According to HSE06 hybrid DFT, WMoTe4 [Amm2] has a computed smallest direct gap of 1.444 eV.
At the PET-MAD-S 1.6 (machine-learned potential) level, Sc4C2SbAs [P-6m2] ((11-20) biaxial strain, ε = -0.5%) shows a volume of 17 Å³/atom.
According to GGA-PBEsol, Y4SiPTe2 [Imma] has a bulk modulus of 73 GPa.
At the HSE06 hybrid DFT level, monoclinic BaBiO3 [C2/m] (at a pressure of 3 GPa) shows a longest distance from Bi to its first shell of neighbours of 2.292 Å and a change in volume of -2.347 %.
According to MACE-MPA-0 (machine-learned potential), Ge [P43212] (+1% biaxial strain in the (001) plane) has an energy relative to the unstrained cell of 1.909 meV/atom and a mean in-plane stress, positive in tension of 1.376 GPa.
According to r2SCAN meta-GGA, Nb5MoCo4 [P4/mmm] (keeping the Nb5MoRu4 lattice) has a spin polarisation near the Fermi level of 36.52 % and a largest spin moment on one atom of 1.760 μB.
According to r2SCAN meta-GGA, TaMn2In [P4/mmm] (remark: doubtful) has a volume of 17 Å³/atom.
According to TASK, In2AlP2Sb [P-3m1] has a density of states within about 0.2 eV of the Fermi level of 0.316 states/eV per atom.
According to MACE-MPA-0 (machine-learned potential), La2CuIrAs2O2 [P-4m2] has an elastic constant C44 of 31.67 GPa, a Poisson's ratio (Hill average) of 0.338, a longitudinal speed of sound in a polycrystal of 4.019 km/s, a transverse speed of sound in a polycrystal of 1.987 km/s and an elastic Debye temperature of 253.2 K.
At the optB88-vdW level, HfPd2In [P4/mmm] shows a density of states within about 0.2 eV of the Fermi level of 0.504 states/eV per atom and a mean Fermi velocity of 4.296 10⁵ m/s.
At the TASK level, Au2CdSiSe4 [I-42m] shows a computed smallest direct gap of 0.413 eV.
According to PET-OMat-S (machine-learned potential), trigonal K3ErV2O8 has a volume of 17 Å³/atom. Experimentally, it has a volume of 16.26 Å³/atom (293 K, diffraction).
According to DFT-LDA, Fe2NiPd [P4/nmm] has an energy of formation of 0.0 eV/atom.
At the DFT-LDA level, MgZnSiAl2 [I4mm] shows a volume of 17 Å³/atom.
According to r2SCAN+rVV10, Ta2CoNiSi2 [R-3m] has a density of states within about 0.2 eV of the Fermi level of 0.763 states/eV per atom.
At the DFT-LDA level, Rh4AuMg3 [I41/amd] (at a pressure of 5 GPa) shows a computed band gap of 0.0 eV.
According to r2SCAN meta-GGA, Sr2LaWO6 [C2/m] (+0.5% biaxial strain in the (001) plane) has a longest distance from W to its first shell of neighbours of 1.980 Å and a strain normal to the (001) plane of -0.527 %.
At the GGA-PBEsol level, CaZnBiSb [I4/mmm] shows an energy of formation of -0.5 eV/atom.
According to r2SCAN meta-GGA, Pd2Si [P63/mmc] has an energy of formation of -0.5 eV/atom. In experiments on Pd2Si (P-62m), the formation enthalpy is -240 kJ/mol (298 K).
According to r2SCAN meta-GGA, Hf3NbO8 [Cmmm] (+3% [010] uniaxial strain) has a computed band gap of 0.0 eV.
At the GGA-PBEsol level, Cr3Ru [Pm-3n] (keeping the Cr3Co lattice) shows a net moment of 0.0 μB/atom.
According to r2SCAN meta-GGA, Cs2Sr2STe2 [C2/m] has a density of 3.677 g/cm³, a mean distance to the nearest neighbour of 3.149 Å, a lattice constant a of 16.74 Å, a lattice constant b of 5.160 Å, a lattice constant c of 8.942 Å and a β of the conventional cell of 121.6 °.
At the MACE-MPA-0+D3(BJ) (machine-learned potential) level, Ir4Sb4TeS3 [R3] shows a lowest optical phonon at the zone centre (negative if imaginary) of 90.60 cm⁻¹.
At the r2SCANh level, chalcopyrite AgGaS2 shows a computed band gap of 2.2 eV. As measured, it has a band gap of 2.68 eV (chalcopyrite).
At the r2SCAN0 level, MgAl2Se4 [Ama2] (remark: doubtful: it includes the strain energy of another functional's geometry) shows an energy relative to the I-4 order of 40.97 meV/atom.
At the r2SCAN meta-GGA level, ordered Sr3As1.5P0.5 [Cm] shows a hole mass (harmonic mean over directions) of 0.377 m_e.
According to BEEF-vdW, Fe5Pt3 [P4/mmm] has a net moment of 1.8 μB/atom.
According to DFT-LDA, ZrTiCo2 [Fm-3m] (-2.4% biaxial strain in the (111) plane) has a net moment of 0.0 μB/atom.
At the r2SCAN meta-GGA level, CsAuF4 [P4/mmm] shows a density of states within about 0.2 eV of the Fermi level of 0.155 states/eV per atom.
At the HLE17 level, Hf3Zr2VN6 [P3m1] (under biaxial strain of +2% in the (0001) plane, other dimensions fixed) shows a computed band gap of 0.0 eV.
At the GGA-PBEsol level, PbS [Pm-3m] (at 6 GPa) shows a volume of 21 Å³/atom. Experiment gives PbS (Fm-3m) at ambient pressure a volume of 25.86 Å³/atom (120 K, diffraction).
According to r2SCAN meta-GGA, Au6In [R-3] has a volume of 18 Å³/atom.